Calculated properties

RhTi$_3$S$_6$ (space group R$\bar{3}$, rhombohedral), (11$\bar{2}$0)-oriented surface | DFT (r2SCAN) | surface energy 0.68 J/m²
β-AuSe (space group C2/m) | rev-vdW-DF2 | volume 23.4 Å³ per atom [experiment: volume = 23.02 Å³/atom (diffraction)]
Sr$_8$Bi$_5$As (space group I$\bar{4}$, tetragonal) | DFT (r2SCAN) | volume 36.3 Å³ per atom
C11b Zr$_2$Cu | linear response in r2SCAN | electron-phonon coupling λ 0.49
Sc$_4$SbTe$_3$ (space group I4/mmm, tetragonal) | DFT (r2SCAN) | volume 25.5 Å³ per atom
Zn$_2$VO$_4$ (space group Imma, orthorhombic) | DFT (r2SCAN) | density 5.51 g/cm³ | energy above competing phases 24 meV/atom | cohesive energy 4.73 eV/atom [experiment: Zn2VO4 (Fd-3m): density = 5200 kg/m³]
Ti$_3$SnO$_8$ (space group Cmmm, orthorhombic) | r2SCAN+rVV10 | density 5.02 g/cm³ | energy above competing phases 31 meV/atom | cohesive energy 6.41 eV/atom
ZrSn$_2$ (space group Fddd, orthorhombic), (111)-oriented surface | r2SCAN+rVV10 | work function 4.29 eV
Mg$_2$NiTa$_2$O$_8$ (space group C2/m, monoclinic), (20$\bar{1}$)-oriented surface | DFT (r2SCAN) | surface energy 0.83 J/m²
LaPd2Ga3 (space group P6/mmm) | DFT (PBEsol) | shear modulus 52 GPa | Young's modulus 136 GPa
BeSO$_4$·4H$_2$O (space group I$\bar{4}$c2, tetragonal) | r2SCAN+rVV10 | density 1.76 g/cm³ | energy above competing phases -20 meV/atom | cohesive energy 4.10 eV/atom [experiment: density = 1.713 g/cm³ (tetragonal, 283.65 K)]
K$_4$Hf$_5$O$_{12}$ (space group P$\bar{3}$m1, trigonal) | DD-RSH-CAM with spin-orbit coupling | calculated band gap 6.08 eV
palladium | DFT (PBEsol) | bulk modulus 205 GPa [experiment: bulk modulus = 180.8 GPa (298 K, isothermal)]
La$_4$Rh$_3$Au (space group Pmm2, orthorhombic) | r2SCAN, intrinsic part, bands filled at 300 K | spin Hall conductivity in r2SCAN with the spin along its own flow 167 ħ/e S/cm | spin Hall conductivity in r2SCAN 105 ħ/e S/cm
RhPdSn (space group Pnma), (013) surface | DFT (r2SCAN) | surface energy 1.36 J/m²
MgMo2O4 (space group Fd-3m) | r2SCANh | calculated least direct gap 2.49 eV | density 5.70 g/cm³ | energy above competing phases 119 meV/atom
Na2Al2O(BO3)2 (space group P-31c) | hybrid DFT (HSE06) | calculated band gap 6.07 eV
RbCdInAs$_2$ (space group P3m1, trigonal), spin-restricted | r2SCAN+rVV10 | bulk modulus 37 GPa
CsCrN2 (space group Fd-3m), (110) surface | DFT (r2SCAN) | surface energy 0.61 J/m²
spinel zinc indate | the Bethe-Salpeter equation (on r2SCAN's bands) | binding energy of the lowest singlet exciton by the Bethe-Salpeter equation 0.172 eV | separation of the lowest singlet from the first that isn't dark 151 meV | height of the lowest singlet exciton above the lowest triplet 10.0 meV
Sc2TiN3 (space group P-3m1), spin-orbit: if heavy | DFT (r2SCAN) | logarithmic mean energy of the phonons that couple in r2SCAN, with any correction for spin-orbit coupling 39.9 meV | London penetration depth without defects in r2SCAN, with any correction for spin-orbit coupling 53 nm | coherence length without defects 1649 nm | product of λ and the phonons' mean square energy in r2SCAN, with any correction for spin-orbit coupling 821 meV²
U$_2$Co$_3$Si (space group P6$_3$/mmc, hexagonal) | r2SCAN, from the optical spectrum | plasma energy of the free electrons 2.96 eV
vanadium monoxide (space group Pmmn, orthorhombic) | r2SCAN+U | calculated Kane energy of the transition across the least direct gap 0.00 eV | calculated height of the onset of absorption above the band gap 0.58 eV | birefringence at 589 nm 0.148 | refractive index at 589 nm 2.56
YMg$_4$Pd (space group Cmcm, orthorhombic), (011)-oriented surface | DFT (r2SCAN) | surface energy 0.95 J/m²
Ca$_2$Si$_2$Sb$_3$P (space group C2, monoclinic), (11$\bar{1}$)-oriented surface | DFT (r2SCAN) | surface energy 0.52 J/m²
SmZn$_2$ (space group Imma, orthorhombic) | anisotropic Eliashberg theory in r2SCAN | superconducting temperature by anisotropic Eliashberg theory in r2SCAN 3.1 K
GeSbTe$_3$ (space group R$\bar{3}$, rhombohedral) | vdW-DF-cx | exfoliation energy 22.3 meV/Å²
tetragonal PbTiO3 (space group P4mm) | G0W0 from r2SCAN, with spin-orbit coupling where it matters, averaged at 300 K, over all directions | mean electron mass by G0W0 1.09 mₑ
Y$_5$Te$_4$I (space group I4/m, tetragonal), temperature: 300 | r2SCAN+rVV10 (remark: without scattering by electrons; metallic, and in good metals electrons carry most of the heat; the lattice part leaves out scattering by electrons, so may be too high) | lattice thermal conductivity in its best direction at 300 K by the Boltzmann equation in r2SCAN 3.96 W/(m K) | mean lattice thermal conductivity with one isotope of each element at 300 K by the Boltzmann equation in r2SCAN 1.91 W/(m K) | lattice thermal conductivity along a at 300 K by the Boltzmann equation in r2SCAN 0.88 W/(m K) | lattice thermal conductivity along b at 300 K by the Boltzmann equation in r2SCAN 0.88 W/(m K) | lattice thermal conductivity along c at 300 K by the Boltzmann equation in r2SCAN 3.96 W/(m K)
Sc$_3$Te$_2$Se$_2$ (space group C2/m, monoclinic) | DFT (r2SCAN) | volume 26.1 Å³ per atom
Ti$_2$NbO$_6$ (space group P4$_2$/mnm, tetragonal) | DFT (r2SCAN) | least plasma energy over polarisations 2.62 eV | ratio of the second-greatest to the greatest of the three principal plasma energies 0.90 | share of sunlight that a flat surface absorbs 75 % | transmittance of daylight through a film 10 nm thick 95 % | plasmonic quality −ε1/ε2 at 633 nm 0.00 | reflectance at 633 nm 9 %
Magnéli phase tetravanadium heptoxide | DFT (r2SCAN) | density 4.76 g/cm³ | energy above competing phases -4 meV/atom | cohesive energy 6.17 eV/atom [experiment: cohesive energy = 6.0567 eV per atom (triclinic, 0 K)]